CrFeAs (P-62m): theory against experiment

### Band gap
| source | value | notes |
|---|---|---|
| experiment | 0 eV | metallic, no gap |
| DFT-r2SCAN | 0.00 eV | calculated |
| DFT-PBE | 0.00 eV | calculated |

### Plasma energy
| source | value | notes |
|---|---|---|
| experiment | 1.46 eV | in the basal plane, 6 K, reflectance |
| DFT-r2SCAN | 1.96 eV | calculated |